First-principles data

formula & space group & system & experiment & theory & remark & result \\
\hline
GeSi$_{3}$O$_{8}$ & Cmmm & - & - & HSEsol & - & computed E$_{g}$ (direct) 5.752 eV \\
NbWTe₄ & P6̄m2 & - & - & rev-vdW-DF2 & - & cell volume per atom 26.0 Å³ per atom \\
SnSiO$_{4}$ & F$\bar{4}$3m & - & - & GGA-PBE & - & E$_{f}$ -1.93 eV/atom \\
silica & Pccn & ε$_{biax}$ = +1.6% in the (100) plane, all other strains zero & - & Tersoff (force field) & - & strain energy 5.027 meV per atom; mean biaxial stress (tension positive) 3.338 GPa \\
CdZnAsCl & R3m & - & - & PBE+D3(BJ) & - & mass per unit volume 4.447 g/cm3; mean NN distance 2.485 Å; lattice constant a 4.383 Å; unit-cell parameter c 19.41 Å; ⟨d$_{NN}$⟩ (Cl site, 3-fold coordination) 2.689 Å \\
Na2MgSe2 & Ibam & -2.4% uniaxial strain along [001] & - & LDA & - & strain energy 1.582 meV per atom; uniaxial stress σ (positive in tension) -0.893 GPa \\
PdNiGe & Amm2 & - & - & GGA-PBEsol & - & E$_{f}$ -0.44 eV/atom \\
Sc$_{2}$AgCu & P4mm & - & - & PET-MAD-S 1.6 (machine-learned potential) & - & B$_{0}$ 74 GPa \\
RbKPb$_{2}$I$_{6}$ & P4/mmm & - & - & GGA-PBE & - & CBM effective mass 0.15 mₑ \\
CaTiO3 & Amm2 & - & CaTiO3 (perovskite, Pnma): density = 3.98 g/cm³ & GGA-PBE & - & mass per unit volume 3.767 g/cm3; mean NN distance 1.974 Å; lattice constant a 3.862 Å; cell parameter along the b axis 5.497 Å; unit-cell parameter c 5.645 Å; ⟨d$_{NN}$⟩ (Ca site, 12-fold coordination) 2.788 Å \\
BTaC2 & P63mc & - & - & r²SCAN+rVV10 & - & computed E$_{g}$ (direct) 0.557 eV \\
Ru$_{2}$GeSi & P2$_{1}$ & - & - & r²SCAN & - & B$_{0}$ 202 GPa \\
W$_{6}$Cr$_{7}$ & R$\bar{3}$m & -0.75% isotropic strain within the (0001) plane & - & PET-OMat-S (machine-learned potential) & - & cell volume per atom 13.7 Å³ per atom \\
chalcopyrite copper gallium diselenide & - & +1.6% isotropic strain within the (001) plane & unstrained CuGaSe2 (I-42d): volume = 21.76 Å³/atom (293 K, diffraction) & LDA & - & cell volume per atom 21.4 Å³ per atom \\
BiCl3 & - & sheet, +2.4% biaxial strain in its plane & - & PBEsol+D3 & - & VBM depth below vacuum 7.66 eV \\
Cd$_{3}$Se$_{2}$Te & I4/mmm & - & - & GGA-PBEsol & - & cell volume per atom 24.0 Å³ per atom \\
hexagonal cadmium telluride & - & - & CdTe (F-43m): Poisson's ratio = 0.4; CdTe (cubic, F-43m): Debye temperature = 160 K; CdTe (zincblende, F-43m): longitudinal speed of sound = 3.4 km/s (300 K), transverse speed of sound = 1.7 km/s (300 K) & GGA-PBEsol & - & second-order elastic constant C$_{33}$ 70.50 GPa; second-order elastic constant C$_{44}$ 11.42 GPa; Poisson's ratio (Hill) 0.352; longitudinal sound speed in the polycrystalline material 3.201 km/s; speed of sound (shear waves, polycrystal) 1.531 km/s; Debye temperature from elastic constants 157.7 K \\
Sn$_{5}$Ge$_{3}$ & P$\bar{4}$3m & - & - & GGA-PBE & doubtful & DOS within ~0.2 eV of E$_{F}$ 0.077 states/eV per atom \\
germanium carbide & R$\bar{3}$m & - & - & PET-OMAD-S (machine-learned potential) & without LO-TO splitting & highest phonon wavenumber at q = 0 (without LO–TO splitting) 959 cm⁻¹ \\
hafnium titanate & C2/m & - & - & GGA-PBEsol & - & shortest Hf nearest-neighbour distance 2.010 Å; longest Hf–X distance (X = first-shell neighbor) 2.123 Å \\
In3PAsBi & Pm & - & - & MACE-MPA-0 (machine-learned potential) & without LO-TO splitting & highest phonon wavenumber at q = 0 (without LO–TO splitting) 278 cm⁻¹ \\
Hf$_{2}$SSe$_{3}$ & - & freestanding sheet & - & GGA-PBE & - & lattice constant a 3.743 Å; cell parameter along the b axis 12.95 Å; mean NN distance 2.630 Å; thickness between the outermost atoms 3.261 Å \\
strontium copper tungstate & Fm$\bar{3}$m & - & Sr2CuWO6 (I4/m): ordered moment = 0.57 μB (for Cu, at 3 K, by neutron diffraction, on a powder) & GGA-PBE & - & DOS within ~0.2 eV of E$_{F}$ 0.191 states/eV per atom; degree of spin polarisation around E$_{F}$ -96.28 %; highest spin moment of any atom 0.646 μB \\
NbTa$_{2}$C$_{2}$Si & P$\bar{3}$m1 & keeping the ZrTa$_{2}$C$_{2}$Si lattice & - & GGA-PBEsol & - & mean NN distance 2.288 Å; ⟨d$_{NN}$⟩ (Nb site, 6-fold coordination) 2.269 Å \\